Task: estimate the PBE0@PBE result for Mg3ZnS4 in Cm.
Answer: computed bandgap 4.70 eV

Task: estimate the GGA-PBEsol result for Hf<sub>2</sub>Ti<sub>3</sub>N<sub>5</sub> in C2/m, No. 12 ((001) in-plane biaxial strain of -1.6%).
Answer: distance from Ti to its farthest first-shell neighbor 2.174 Å and ε<sub>zz</sub> (z normal to the (001) plane) 1.001 %

In the lab, MoSSe (P3m1) shows an optical gap of 1.78 eV (film, 1 layer, 0 K, photoluminescence of the neutral exciton).
Q: What does DFT-LDA give for MoSSe in P-6m2 (P-6m2 order with 30% unlike pairs)?
A: The computed bandgap is 0.56 eV.

Task: estimate the PBE0@PBE result for RbCa4AsO3 in P-6m2 (on the lattice of KCa4AsO3).
Answer: computed E<sub>g</sub> (direct) 3.127 eV